Relaxed structures from a DFT study of γ-InSe (R3m) with Si on 2% of the In sites (3.4×10²⁰ cm⁻³); bulk layered crystal, periodic array of neutral dopants, site beside 3 Se and 1 In (in its layer's lower half, along z), at the undoped r2SCAN+rVV10 lattice

They can include metastable forms, forms that only their symmetry keeps from distorting, and reference structures, such as a clean host or a free molecule. Many lattices were held, and may come from another functional.

A doped cell (49 In, 50 Se and 1 Si atoms), relaxed in r2SCAN+rVV10 on the undoped crystal's lattice:
100
Lattice="-10.048 -5.8012 8.4174 -10.048 5.8012 -8.4174 0 -11.6024 -8.4174" pbc="T T T"
In -10.039 -5.796 -14.067
Se -12.051 -6.957 -12.773
Se -8.039 -6.963 -12.793
Se -10.05 -3.481 -12.793
Se -16.077 -9.282 -9.698
Se -12.065 -9.285 -9.715
Se -8.039 -9.277 -9.723
Se -4.019 -9.277 -9.723
Se -14.074 -5.806 -9.715
Se -10.049 -5.802 -9.705
Se -6.029 -5.803 -9.714
Se -12.054 -2.324 -9.723
Se -8.04 -2.32 -9.714
Se -10.043 1.158 -9.723
In -14.066 -8.121 -8.434
In -10.051 -8.124 -8.441
In -6.029 -8.121 -8.445
In -12.062 -4.643 -8.441
In -8.035 -4.639 -8.442
In -10.047 -1.161 -8.445
In -8.099 -11.613 -5.695
In -3.959 -11.613 -5.695
In -6.029 -8.126 -5.656
In -8.035 -4.639 -5.653
In -4.023 -4.639 -5.653
In -14.106 -1.207 -5.695
In -10.052 -1.158 -5.656
In -6.029 -1.164 -5.653
In -12.037 2.378 -5.695
In -16.077 -11.601 -5.646
In -12.067 -11.597 -5.65
In -18.085 -8.122 -5.646
In -14.068 -8.122 -5.646
In -10.039 -8.131 -5.644
In -2.019 -8.131 -5.644
In -16.077 -4.652 -5.65
In -12.061 -4.629 -5.644
In -8.051 2.317 -5.644
Se -6.029 -12.987 -4.57
Se -14.261 1.272 -4.57
Se -14.066 -12.764 -4.376
Se -10.055 -12.759 -4.355
Se -16.077 -9.282 -4.373
Se -12.056 -9.282 -4.376
Se -8.018 -9.324 -4.381
Se -4.04 -9.324 -4.381
Se -18.087 -5.799 -4.376
Se -14.066 -5.799 -4.376
Se -10.044 -5.799 -4.38
Se -6.029 -5.809 -4.378
Se -2.013 -5.799 -4.38
Se -16.077 -2.328 -4.355
Se -12.084 -2.282 -4.381
Se -8.045 -2.317 -4.378
Se -4.013 -2.317 -4.378
Se -10.095 1.164 -4.381
Se -6.029 1.156 -4.38
Se -10.04 -15.086 -1.297
Se -12.056 -11.603 -1.287
Se -8.032 -11.607 -1.297
Se -14.066 -8.121 -1.297
Se -10.052 -8.125 -1.306
Se -6.029 -8.14 -1.333
Se -16.077 -4.64 -1.287
Se -12.062 -4.643 -1.306
Se -18.085 -1.152 -1.297
Se -14.068 -1.152 -1.297
Se -10.064 -1.151 -1.333
Se -1.993 -1.151 -1.333
Se -7.99 -4.613 -1.201
Se -4.067 -4.613 -1.201
Se -6.029 -1.216 -1.201
In -8.03 -6.994 -0.056
In -4.027 -6.994 -0.056
In -10.072 -3.458 -0.056
In -1.985 -3.458 -0.056
In -8.07 0.009 -0.056
In -3.987 0.009 -0.056
In -12.054 -13.926 -0.023
In -8.04 -13.922 -0.017
In -14.071 -10.44 -0.024
In -10.044 -10.444 -0.023
In -6.029 -10.444 -0.025
In -16.077 -6.966 -0.024
In -12.058 -6.962 -0.028
In -18.087 -3.476 -0.023
In -14.067 -3.476 -0.023
In -16.077 -0.001 -0.017
In -12.059 0.001 -0.025
In -6.029 -3.481 0.148
In -7.999 -7.008 2.722
In -10.069 -3.423 2.722
In -10.045 -10.43 2.773
In -12.053 -6.959 2.761
In -14.055 -3.484 2.773
Si -6.029 -3.481 2.807
Se -7.844 -4.529 3.848
Se -10.022 -8.083 4.037
Se -12.011 -4.637 4.037
In -10.046 -5.8 8.393

A doped cell (49 In, 50 Se and 1 Si atoms), relaxed in r2SCAN+rVV10 on the undoped crystal's lattice:
100
Lattice="-10.048 -5.8012 8.4174 -10.048 5.8012 -8.4174 0 -11.6024 -8.4174" pbc="T T T"
In -10.048 -5.801 -14.235
Se -12.011 -6.935 -12.889
Se -8.085 -6.935 -12.889
Se -10.048 -3.534 -12.889
Se -16.072 -9.279 -9.737
Se -12.059 -9.28 -9.718
Se -8.036 -9.28 -9.718
Se -4.024 -9.279 -9.737
Se -14.066 -5.804 -9.718
Se -10.048 -5.801 -9.722
Se -6.03 -5.804 -9.718
Se -12.055 -2.32 -9.718
Se -8.041 -2.32 -9.718
Se -10.048 1.155 -9.737
In -16.055 -11.544 -8.395
In -4.041 -11.544 -8.395
In -18.025 -8.132 -8.395
In -14.06 -8.117 -8.442
In -10.048 -8.118 -8.446
In -6.036 -8.117 -8.442
In -2.071 -8.132 -8.395
In -12.054 -4.643 -8.446
In -8.041 -4.643 -8.446
In -10.048 -1.169 -8.442
In -12.018 2.273 -8.395
In -8.078 2.273 -8.395
In -12.055 -11.606 -5.66
In -8.041 -11.606 -5.66
In -10.048 -8.121 -5.657
In -16.078 -4.637 -5.66
In -12.057 -4.641 -5.657
In -8.039 -4.641 -5.657
In -4.018 -4.637 -5.66
In -14.071 -1.161 -5.66
In -6.025 -1.161 -5.66
In -16.051 -11.58 -5.617
In -4.045 -11.58 -5.617
In -18.054 -8.111 -5.617
In -14.064 -8.12 -5.649
In -6.031 -8.12 -5.649
In -2.042 -8.111 -5.617
In -10.048 -1.163 -5.649
In -12.051 2.287 -5.617
In -8.045 2.287 -5.617
Se -14.06 -12.769 -4.371
Se -10.048 -12.775 -4.383
Se -6.036 -12.769 -4.371
Se -12.055 -9.287 -4.386
Se -8.041 -9.287 -4.386
Se -18.088 -5.792 -4.371
Se -14.071 -5.796 -4.386
Se -10.048 -5.801 -4.383
Se -6.025 -5.796 -4.386
Se -2.008 -5.792 -4.371
Se -16.087 -2.314 -4.383
Se -12.063 -2.32 -4.386
Se -8.032 -2.32 -4.386
Se -4.009 -2.314 -4.383
Se -14.076 1.157 -4.371
Se -6.02 1.157 -4.371
Se -16.061 -9.273 -4.339
Se -4.035 -9.273 -4.339
Se -10.048 1.142 -4.339
Se -12.036 -11.648 -1.299
Se -8.06 -11.648 -1.299
Se -14.065 -8.121 -1.299
Se -10.048 -8.132 -1.304
Se -6.031 -8.121 -1.299
Se -16.105 -4.6 -1.299
Se -12.067 -4.636 -1.304
Se -8.029 -4.636 -1.304
Se -3.991 -4.6 -1.299
Se -14.117 -1.156 -1.299
Se -10.048 -1.162 -1.299
Se -5.979 -1.156 -1.299
Se -10.048 -15.308 -1.099
Se -18.281 -1.048 -1.099
Se -1.815 -1.048 -1.099
In -14.056 -10.451 -0.039
In -6.04 -10.451 -0.039
In -10.048 -10.448 -0.025
In -12.053 -6.959 -0.035
In -8.043 -6.959 -0.035
In -16.079 -6.947 -0.039
In -4.017 -6.947 -0.039
In -14.072 -3.478 -0.025
In -10.048 -3.486 -0.035
In -6.024 -3.478 -0.025
In -12.071 -0.005 -0.039
In -8.025 -0.005 -0.039
In -10.048 -10.441 2.763
In -12.051 -6.958 2.752
In -8.044 -6.958 2.752
In -14.066 -3.481 2.763
In -10.048 -3.488 2.752
In -6.03 -3.481 2.763
Se -10.048 -8.12 4.034
Se -12.057 -4.642 4.034
Se -8.039 -4.642 4.034
Si -10.048 -5.801 8.36
